Calculated properties

## beta-SiC
r²SCAN results
shear modulus: 203.2 GPa
E-modulus: 470 GPa
experimental value: shear modulus = 192 GPa (zinc blende (3C, beta), quoted earlier experiment), Young's modulus = 420 GPa (β)

## D022 Mn₃Ge
r²SCAN results
shear modulus: 84 GPa
E-modulus: 204 GPa

## As2Se3 (C2/m)
r2SCAN+D4 results
shear modulus: 19 GPa
E-modulus: 46 GPa
experimental value: As2Se3 (amorphous): shear modulus = 7 GPa (solid-like (unrelaxed) modulus of the glass); As2Se3 (amorphous, glass): Young's modulus = 18.3 GPa

## Ni₁₂Ga₇GeAs₄ (P6̄m2)
r²SCAN results
shear modulus: 62 GPa
E-modulus: 162 GPa

## PNF₂ (Cmc2₁)
r2SCAN+rVV10 results
shear modulus: 8 GPa
E-modulus: 21 GPa

## intermetallic LaNdCo₃ (Cmc2₁)
r²SCAN results
shear modulus: 19 GPa
E-modulus: 53 GPa

## BeSi₂O₅ (Pnma)
r²SCAN results
shear modulus: 130 GPa
E-modulus: 321 GPa

## NaSrCd₂GeBi (P3m1)
r2SCAN+rVV10 results
shear modulus: 27 GPa
E-modulus: 67 GPa

## Sr₂SiO₄ (I4/mmm)
r²SCAN results
shear modulus: 86 GPa
E-modulus: 214 GPa

## intermetallic HfRu₃ (Pm3̄m)
r²SCAN results
shear modulus: 93 GPa
E-modulus: 249 GPa

## ThFeC (P42/mmc)
GGA-PBEsol results
shear modulus: 51 GPa
E-modulus: 139 GPa

## Zn₃TeSe₂ (I4̄m2)
r2SCAN+rVV10 results
shear modulus: 28 GPa
E-modulus: 73 GPa

## intermetallic ThFe₆Ni₆ (P4/nmm)
r²SCAN results
shear modulus: 77 GPa
E-modulus: 198 GPa

## aluminum titanium oxide (AlTi₃O₆) (P2₁/c)
r²SCAN results
shear modulus: 103 GPa
E-modulus: 270 GPa

## LiBa₄B₃N₆ (Im3̄m)
r²SCAN results
shear modulus: 29.8 GPa
E-modulus: 78.1 GPa

## YPt2In (Fm-3m)
r²SCAN results
shear modulus: 22 GPa
E-modulus: 63 GPa

## K3SbSe4 (R3c)
r2SCAN+rVV10 results
shear modulus: 6 GPa
E-modulus: 16 GPa

## Pr3Ru2O8 (P4/mmm)
r²SCAN results
shear modulus: 66 GPa
E-modulus: 171 GPa

## Mg2Co6C (Fm-3m)
r²SCAN results
shear modulus: 39 GPa
E-modulus: 106 GPa

## Ca₄N₂ClF (R3̄m)
r²SCAN results
shear modulus: 45 GPa
E-modulus: 111 GPa

## intermetallic Nb₅Ga₃ (I4/mcm)
r²SCAN results
shear modulus: 84 GPa
E-modulus: 218 GPa

## zirconium molybdenum nitride (Zr₂MoN₃) (Cmcm)
r²SCAN results
shear modulus: 171 GPa
E-modulus: 429 GPa

## Li3MnO4 (Pnma)
r2SCAN+U results
shear modulus: 32 GPa
E-modulus: 84 GPa

## Hf₄Fe₄Ge₃Si₄ (I4/mmm)
r²SCAN results
shear modulus: 108 GPa
E-modulus: 261 GPa

## zinc tungsten nitride (ZnWN₂) (R3m)
r²SCAN results
shear modulus: 125 GPa
E-modulus: 326 GPa

## KCoO2 (P1)
r²SCAN results
shear modulus: 17 GPa
E-modulus: 43 GPa

## vanadium iron phosphide (VFeP) (Pnma)
r²SCAN results
shear modulus: 138 GPa
E-modulus: 345 GPa

## MgCN₂ (P6₃/mmc)
r2SCAN+rVV10 results
shear modulus: 26 GPa
E-modulus: 73 GPa

## sodium mercury arsenide (NaHgAs) (P6̄2m)
r2SCAN+rVV10 results
shear modulus: 18 GPa
E-modulus: 48 GPa

## ZnGa₂GeAs₄ (I4̄2m)
r²SCAN results
shear modulus: 46 GPa
E-modulus: 113 GPa

## Mg3Be4P4S (R-3m)
r2SCAN+rVV10 results
shear modulus: 64 GPa
E-modulus: 156 GPa

## Be6SiC4 (R3m)
r²SCAN results
shear modulus: 184 GPa
E-modulus: 418 GPa